Simulation summary

Calculations on Ga₂LuAlS₆ [R3] with DFT-LDA yield a volume of 19 Å³ per atom.
With PET-OMat-S (machine-learned potential), we obtain for La₂PtCuGe₂ [P6̄m2] a volume of 23 Å³ per atom.
With r²SCAN, we obtain for Ti₃C [Immm] a volume of 15 Å³ per atom.
With PET-MAD-S 1.6 (machine-learned potential), we obtain for ordered Mg₃Ga₀.₅Al₀.₅ [P4/mmm] a volume of 20 Å³ per atom.
With MACE-MPA-0 (machine-learned potential), we obtain for Ba₂MnTeO₆ [Fm3̄m] (remark: not the ground state) a volume of 15 Å³ per atom. When it is measured, the volume is 13.91 Å³/atom (diffraction).
Calculations on MgCd2O3 [P-3m1] with DFT-LDA yield a volume of 11 Å³ per atom.
Calculations on ScAl₅N₆ [P4̄m2] (+0.8% biaxial strain in the (110) plane) with PET-MAD-S 1.6 (machine-learned potential) yield a volume of 11 Å³ per atom.
Calculations on GaAl₂N₃ [Immm] (at 6 GPa) with DFT-LDA yield a volume of 8 Å³ per atom.
With r²SCAN+SOC, we obtain for Fr2KYCl6 [Fm-3m] a volume of 35 Å³ per atom.
With DFT-LDA, we obtain for ordered Cs₀.₅Rb₀.₅LiS [P4mm] a volume of 23 Å³ per atom.
Calculations on FrRb₂Ag₃Bi₂ [R3̄m] with PET-MAD-S 1.6 (machine-learned potential) yield a volume of 37 Å³ per atom.
With GGA-PBEsol, we obtain for AlBNP [P3m1] (-3% uniaxial strain along [1-100]) a volume of 11 Å³ per atom.